Computed values

[AM05] orthorhombic ordered Mg0.25Cd0.25Zn0.5O in Cmmm, #65, O-site F (F(O)) (next to 2 Cd, 2 Mg and 2 Zn), 1 in 16: calculated maximum gap around the Fermi energy = 0.783 eV, calculated occupied-unoccupied gap = 0.000 eV
[HSE06] trigonal Sr2MgH6 in P-3m1, #164: energy at which optical absorption first reaches 10 per micrometre = 4.636 eV, R at 589 nm = 12.06 %, 589 nm refractive index = 2.064, Im(ñ) at 589 nm = 0.000, 193 nm refractive index = 2.361, Im(ñ) at 193 nm = 1.553
[rev-vdW-DF2] tetragonal Sr2CaBN3 in P4/mmm, #123 (remark: doubtful): directional harmonic mean hole mass ⟨1/mh*⟩⁻¹ = 0.627 m₀
[vdW-DF-cx] TaW3SSe7 in Cm, neutral Se vacancy (site 6 of 7), 24-atom cell (remark: doubtful: the cells may differ in a second way, such as a distortion that only some of them made, so their differences needn't come from the stated change): mean density of states in a window of roughly ±0.4 eV centred on EF = 0.310 states/eV per atom
[TM] trigonal ordered Ba0.5Ca0.5PtGa in P-3m1, #164, Ca-site Mg (Mg(Ca)), 1 in 4 (remark: doubtful: it includes the strain energy of another functional's geometry): substitutional energy = 0.20 eV
[r2SCAN+D4] monoclinic ordered In0.5Ga0.5N in Cc, #9, In-site Cd (Cd(In)) (site 1 of 2), 1 in 12 (remark: doubtful: the moment doesn't fit the electron count, so bands are partly filled on this k-mesh): cell spin magnetic moment = 0.574 μB, maximum local spin moment = 0.131 μB
[N12-SX] RbGaP in C2/m, (010) surface, 5.9 Å film: EA = 1.85 eV
[HSE06] tetragonal BaCuGe3(100) slab in I4mm, #107, 4.5 Å film (remark: doubtful: it includes the strain energy of another functional's geometry): surface energy γ = 0.66 J m-2
[PBEsol] rhombohedral ScPt4Al3(11-20) slab in R-3m, #166, 4.3 Å film: surface energy γ = 1.59 J m-2
[HSE06] Ba2AuO2Br in R-3m, Te substituting for Br, 1 in 4: calculated maximum gap around the Fermi energy = 3.192 eV, calculated occupied-unoccupied gap = 0.000 eV, cell spin magnetic moment = 1 μB, maximum local spin moment = 0.504 μB
[PBEsol] rhombohedral ordered In0.5Al0.5P0.5Sb0.5(11-20) slab in R3m, #160, 8.4 Å film: surface energy γ = 0.36 J m-2
[PBEsol+DMFT] Cu2Sb-type MnAlGe, Ge-site Ga (Ga(Ge)), 1 in 8: largest lasting magnetic moment of any d shell in the paramagnetic regime = 1.922 μB, max. instantaneous d moment = 2.559 μB
[rVV10] NbS3-I in P-1, Cd substituting for Nb (site 1 of 2), 1 in 8: substitutional energy = 2.90 eV
[r2SCAN+D3(BJ)-ATM] delafossite ScCuO2 in R-3m, #166, O-site Ge (Ge(O)), 1 in 14: calculated maximum gap around the Fermi energy = 1.202 eV, calculated occupied-unoccupied gap = 0.000 eV; vs measured: undoped ScCuO2 (3-layer polytype, R-3m): optical gap = 3.88 eV (powder, UV-vis absorption spectra)
[HISS] monoclinic InGaAl4Sb6 in Pm, #6, neutral Al-on-In antisite defect (Al(In)), 48-atom cell: calculated maximum gap around the Fermi energy = 1.664 eV, calculated occupied-unoccupied gap = 1.664 eV
[MS0] orthorhombic NbMoPd4(110) slab in Pmmm, #47, 9.0 Å film: work function Φ = 4.81 eV
[rev-vdW-DF2] orthorhombic Sr2HfS4(100) slab in Pbam, #55, 7.3 Å film (remark: doubtful: it includes the strain energy of another functional's geometry): surface energy γ = 1.01 J m-2
[PBEsol] HgGeSb2 in I-42d, (110) surface, 11.2 Å film: surface energy γ = 0.43 J m-2
[PBEsol+DMFT] tetragonal CrRh2Co in I4/mmm, #139: calculated Eg = 0.00 eV
[LDA] monoclinic Mg3Cd2HgTe6 in Cm, #8, neutral Hg-on-Te antisite defect (Hg(Te)) (site 5 of 6), 36-atom cell, from the pure elements (remark: doubtful: it includes the strain energy of another functional's geometry): E_f = 3.11 eV
[HSE06] monoclinic Pt5Ni7 in C2/m, #12: mean density of states in a window of roughly ±0.4 eV centred on EF = 0.271 states/eV per atom, spin polarisation near the Fermi level = -15.97 %, maximum local spin moment = 1.202 μB
[PBEsol] orthorhombic ordered Cd0.75Zn0.25Se0.5Te0.5 in Amm2, #38, neutral Te-on-Zn antisite defect (Te(Zn)), 32-atom cell: cell spin magnetic moment = 1.994 μB, maximum local spin moment = 0.597 μB
[PBEsol] tetragonal Sc3Pd2Zn(110) slab in P4/mmm, #123, 4.7 Å film: surface energy γ = 1.38 J m-2
[r²SCAN] tetragonal BaWO4: a = 5.644 Å, unit-cell edge length c = 12.68 Å; vs measured: a = 5.64, c = 12.689 Å (tetragonal)